Simulation summary

We ran HSE06+D3 on Be3Te8SeO16F12 [P1, No. 1] and found that its average volume per atom is 14.3 Å^3/atom. We ran DFT-PBEsol on FeGa [Pm-3m] (remark: the magnetic order is undecided) and found that its magnetization M is 0.33 μ_B/atom. Experiment gives InP (F-43m) a volume of 25.27 Å³/atom (diffraction). We ran r2SCAN+rVV10 on wurtzite InP [P63mc] and found that its average volume per atom is 25.5 Å^3/atom. When MgBeSe2 [P2/m] is calculated with r2SCAN+rVV10, the magnetization M is 0.00 μ_B/atom. When Pd3Hg5Te [Ima2, No. 46] is calculated with DFT-HSE06, the calculated band gap Eg is 0.00 eV. When Li3MnNb3O7 [P3m1, No. 156] is calculated with r2SCAN+U, the calculated band gap Eg is 1.06 eV. When ErMn2 [P63/mmc, No. 194] is calculated with DFT-r2SCAN, the K0 is 58 GPa. We ran DFT-r2SCAN on ErMnRu2B4 [P-6m2] and found that its formation energy per atom is -0.33 eV per atom. When CaYTiNbO6 [Cc, No. 9] is calculated with DFT-r2SCAN, the formation energy per atom is -3.27 eV per atom. When HfZrSnO5 [P21/c, No. 14] is calculated with r2SCAN+rVV10, the formation energy per atom is -3.22 eV per atom. When Si6B7P7H36 [R3, No. 146] is calculated with DFT-r2SCAN, the mass per unit volume is 0.33 g/cm^3, the energy above the convex hull of competing phases is 38 meV atom⁻¹ and the cohesion energy is 3.30 eV per atom. When Ag2Zn2S3 [F222, No. 22] is calculated with r2SCAN+rVV10, the mass per unit volume is 5.19 g/cm^3 and the cohesion energy is 3.20 eV per atom.